Q: What does DFT (PBEsol) give for BaAl2GaSi (I4mm) (remark: without LO-TO splitting)?
A: The top optical phonon is 310 cm⁻¹.

Q: What does BLYP+D3(BJ) give for CClF3 (Cmc21) (under 8 GPa pressure)?
A: The computed band gap is 6.09 eV.

Task: estimate the DFT (r2SCAN) result for Mo2RuNi (Pmmm).
Answer: density 10.58 g/cm³, mean distance to the nearest neighbour 2.655 Å, lattice constant a 2.735 Å, lattice constant b 3.786 Å, lattice constant c 5.328 Å and shortest distance from Ru to another atom 2.664 Å

Q: What does rev-vdW-DF2 give for MoTe2 (P-6m2)?
A: The volume is 28.3 Å³ per atom.
As measured, MoTe2 (P63/mmc) has a volume of 24.96 Å³/atom (diffraction).

Q: What does DFT (PBEsol) give for Li2PbF6 (P-31m) (remark: without LO-TO splitting)?
A: The top optical phonon is 495 cm⁻¹.

Q: What does PET-OMAD-S (machine-learned potential) give for β-MoSi2 (P6222)?
A: The volume is 13.2 Å³ per atom.
Measurements on MoSi2 (I4/mmm) find a volume of 13.42 Å³/atom (diffraction).

Task: estimate the LDA+SOC result for TaSi2C3 (P3m1) (under uniaxial strain of -1% in the [0001] direction).
Answer: density of states within about 0.2 eV of the Fermi level 0.405 states/eV per atom

Q: What does DFT (PBEsol) give for ordered Mg0.25Cd0.75Te (C2/m) (remark: without LO-TO splitting)?
A: The top optical phonon is 194 cm⁻¹.

Task: estimate the hybrid DFT (HSE06) result for Ra2SeF2 (I4/mmm).
Answer: lattice constant a 4.317 Å, lattice constant c 14.30 Å, density 7.093 g/cm³, mean distance to the nearest neighbour 2.892 Å and mean distance from Se to its 20 nearest neighbours 3.978 Å

Q: What does r2SCAN+SOC give for YHfGe (P4/nmm)?
A: The volume is 22.8 Å³ per atom.

Task: estimate the rSCAN result for MgScIrPt (P4mm) (remark: doubtful).
Answer: mean Fermi velocity 4.381 10⁵ m/s

Task: estimate the GAM result for Ca3BiBrCl2 (P4/mmm).
Answer: bulk modulus 28 GPa

Task: estimate the DFT (PBEsol) result for Ba2SrAl2As4 (C2/m) (remark: without LO-TO splitting).
Answer: top optical phonon 364 cm⁻¹

Q: What does DFT (r2SCAN) give for ScTa2Ru3 (P4/mmm)?
A: The resistivity from phonons at 300 K (in the basal plane) is 46.86 μΩ cm, the resistivity from phonons at 300 K (along c) is 106.1 μΩ cm, the electron-phonon coupling constant λ is 0.737 and the electrons' mean free path at 300 K is 4.793 nm.

Q: What does hybrid DFT (HSE06) give for ordered RbMgP0.5Sb0.5 (P4mm)?
A: The computed smallest direct gap is 1.767 eV.

Task: estimate the PET-MAD-S 1.6 (machine-learned potential) result for ordered Pb2PI0.5Br0.5 (P2/m).
Answer: volume 30.7 Å³ per atom